Simulation summary

Calculations on As4SeO in Pc (at 4 GPa) with DFT-LDA yield a calculated energy band gap of 0.0 eV.
Calculations on La3In4Ge in I4/mcm with PBE+D3(BJ) yield a N(E) within ~0.4 eV of E_F of 0.579 states/eV per atom.
Calculations on Ga2NP in P3m1 with DFT (PBE) yield a cell volume per atom of 16 A^3/atom.
With DFT (PBEsol), we obtain for tetragonal lanthanum oxyfluoride in P4/nmm a cell volume per atom of 16 A^3/atom. When LaOF (P4/nmm) is measured, the volume is 16.32 Å³/atom (diffraction).
Calculations on Sn3N4 (tin nitride) in I-43d with DFT-LDA yield an enthalpy of formation of 0.0 eV per atom.
With DFT (PBE), we obtain for Mn3GeC in Pm-3m an enthalpy of formation of -0.1 eV per atom.
Calculations on ScInGa2Se6 in P-3m1 with SevenNet-l3i5 (machine-learned potential) (remark: without LO-TO splitting) yield an ω_max(Γ) of 209 cm^-1.
With PET-OMAD-S (machine-learned potential), we obtain for ordered HgTe0.5S0.5 in P-4m2 a lowest zone-centre optic mode frequency (negative when imaginary) of 13.84 cm^-1.
Calculations on ordered Hf0.25Zr0.75O2 in P-4m2 with B3LYP yield a calculated energy band gap of 6.1 eV.
With PET-OMat-S (machine-learned potential), we obtain for NiSnNb2O8 in C2/m (+1% biaxial strain in the (001) plane, other dimensions held) a ΔE vs. the undeformed cell of 2.011 meV/atom and a mean in-plane stress (negative in compression) of 2.213 GPa.
With DFT-LDA, we obtain for PbSnSSe in Pmm2 (under uniaxial strain of -1.5% in the [001] direction) a ΔE vs. the undeformed cell of 0.858 meV/atom and a uniaxial stress (tension positive) of -0.745 GPa.
With DFT (PBEsol), we obtain for Ta2Nb3VN6 in P3m1 (+3% uniaxial strain along [1-100]) a strain averaged over the two transverse directions of -0.608 %.
With r²SCAN+D3(BJ), we obtain for α-ThSi2-type LaSi2 in I41/amd (+6.75% shear strain between [110] and [001]) a N(E) within ~0.2 eV of E_F of 0.430 states/eV per atom.
With PBE+D3(BJ), we obtain for Se in P3121 an effective mass of electrons of 0.10 m0.
With DFT (PBE), we obtain for ScAl3O6 in Cm ((100)-plane biaxial strain: +1%) a harmonic average of the effective mass of holes over crystal directions of 2.646 m0, a ΔE vs. the undeformed cell of 1.729 meV/atom and a mean in-plane stress (negative in compression) of 3.003 GPa.
With r²SCAN+rVV10, we obtain for SnSc2Te4 in R-3m a harmonic average of the effective mass of holes over crystal directions of 0.433 m0.
Calculations on ordered Ge0.5Si0.5O2 in P2_1 (biaxially strained by -3.6% in the (100) plane, cell otherwise fixed) with PBE+D3 yield a harmonic average of the effective mass of holes over crystal directions of 2.329 m0, a ΔE vs. the undeformed cell of 7.476 meV/atom and a mean in-plane stress (negative in compression) of -2.655 GPa.
With DFT (PBE), we obtain for rock salt niobium carbide (remark: without LO-TO splitting) an ω_max(Γ) of 522 cm^-1. Experiment gives NbC (Fm-3m) a zone-centre TO phonon of 17 THz (zone-centre optical mode, TO and LO not distinguished).
With revPBE, we obtain for YIn2N3 in P-3m1 an elastic stiffness constant C13 of 70.10 GPa, an elastic stiffness constant C33 of 279.6 GPa, an elastic stiffness constant C44 of 69.02 GPa, a polycrystalline Poisson's ratio ν (Hill average) of 0.262, a longitudinal sound velocity v_l (polycrystalline) of 5.948 km s⁻¹ and a polycrystalline shear wave velocity of 3.379 km s⁻¹.
With DFT (PBEsol), we obtain for B2AlP2As in P3m1 (+2.4% uniaxial strain along [0001], other dimensions held) a ΔE vs. the undeformed cell of 7.691 meV/atom and a uniaxial stress (tension positive) of 6.735 GPa.
Calculations on ordered MoReS3.5Se0.5 in P3m1 with DFT-LDA yield a N(E) within ~0.4 eV of E_F of 0.394 states/eV per atom.
With DFT-LDA, we obtain for CrGe2S3 in Immm (uniaxial strain ∥ [001]: +2.4%, transverse dimensions constant) a net magnetic moment μ of 0.7 μB/atom.
With PET-OMat-S (machine-learned potential), we obtain for AuPbAlAs2 in Pmmm (remark: without LO-TO splitting) an ω_max(Γ) of 266 cm^-1.
With LAK, we obtain for Cd3Al5 in P2/m a calculated energy band gap of 0.0 eV.